Simulation summary

r²SCAN+D4 gives Bi2S3 [No. 166] an elastic shear modulus of 20 GPa and a Young's modulus of elasticity of 50 GPa. When Bi2S3 (Pnma) is measured, the Young's modulus is 41.5 GPa. r²SCAN+rVV10 predicts that SnV2Br6 [P-1] has an elastic shear modulus of 8 GPa and a Young's modulus of elasticity of 22 GPa. r²SCAN+rVV10 predicts that MgNiIn4Al4F30 [No. 2] has an elastic shear modulus of 39 GPa and a Young's modulus of elasticity of 90 GPa. r²SCAN+rVV10 gives Li12HgCd5S12 [No. 111] an elastic shear modulus of 24 GPa and a Young's modulus of elasticity of 62 GPa.